| compound | symmetry | system | theory | remark | result | measured |
|---|---|---|---|---|---|---|
| double perovskite Sr2InSbO6 | - | neutral In antisite on the Sb site (InSb), periodic cell with 40 atoms | PBE0 | - | calculated largest energy gap near the Fermi level 2.879 eV; calculated energy gap between occupied and unoccupied states 1.033 eV; net spin magnetic moment per cell 2 μ_B; largest atomic spin magnetic moment 0.267 μ_B | undoped Sr2InSbO6 (P21/c): band gap = 4.2 eV (powder, diffuse reflectance) |
| YFBr2 | - | substitutional Te on the Br site (TeBr) in a sheet, site fraction 1/18 | HSE06 hybrid DFT | - | calculated largest energy gap near the Fermi level 1.988 eV; calculated energy gap between occupied and unoccupied states 1.988 eV; net spin magnetic moment per cell 1 μ_B; largest atomic spin magnetic moment 0.669 μ_B | - |
| AgNCO | P21/m | Sb substituting for Ag, 1 in 8 | CAM-B3LYP | doubtful | calculated largest energy gap near the Fermi level 3.959 eV | - |
| strontium tellurite | P2_1/c | substitutional Bi on the Te site (BiTe), site fraction 1/8 | DD-r2SCANH | - | calculated largest energy gap near the Fermi level 3.253 eV; calculated energy gap between occupied and unoccupied states 3.007 eV; net spin magnetic moment per cell 1 μ_B; largest atomic spin magnetic moment 0.294 μ_B | - |
| FeB2O4 | C2/c | neutral O vacancy (4-fold site), 28-atom cell | HSE06 hybrid DFT | not the ground state | calculated largest energy gap near the Fermi level 0.899 eV; calculated energy gap between occupied and unoccupied states 0.899 eV; net spin magnetic moment per cell 14 μ_B; largest atomic spin magnetic moment 3.547 μ_B | - |
| Sc2Se2Te | Immm | Sb substituting for Te, 1 in 9 | HISS | - | calculated largest energy gap near the Fermi level 1.099 eV; calculated energy gap between occupied and unoccupied states 1.099 eV; net spin magnetic moment per cell 1 μ_B; largest atomic spin magnetic moment 0.462 μ_B | - |
| Na2CdGe2S6 | Cc | In substituting for Cd, 1 in 4 | r2SCAN+D3(BJ) | - | calculated largest energy gap near the Fermi level 2.497 eV; calculated energy gap between occupied and unoccupied states 0.000 eV | - |
| LiSc2RuO6 | P2_1/c | substitutional Ti on the Sc site (TiSc), site fraction 1/8 | HSE06 hybrid DFT | not the ground state; doubtful | calculated largest energy gap near the Fermi level 1.249 eV | - |
| teepleite (Na2H4BO4Cl) | - | substitutional I on the Cl site (ICl), site fraction 1/4 | HSE12 | - | calculated largest energy gap near the Fermi level 6.695 eV; calculated energy gap between occupied and unoccupied states 6.695 eV | - |
| SnPtS4 | P-3m1 | substitutional Se on the S site (SeS) (site 1 of 4), site fraction 1/24 | rev-vdW-DF2 | - | calculated largest energy gap near the Fermi level 0.231 eV; calculated energy gap between occupied and unoccupied states 0.231 eV | - |
| CsBC4N4 | I4_1/a | neutral N antisite on the B site (NB), periodic cell with 40 atoms | TM | - | calculated largest energy gap near the Fermi level 2.259 eV; calculated energy gap between occupied and unoccupied states 2.259 eV | - |
| NaLaC2O6 | Pmc2_1 | substitutional Lu on the La site (LuLa), site fraction 1/4 | HSE06 hybrid DFT | doubtful: the cell isn't fully relaxed | calculated largest energy gap near the Fermi level 6.572 eV; calculated energy gap between occupied and unoccupied states 6.572 eV | - |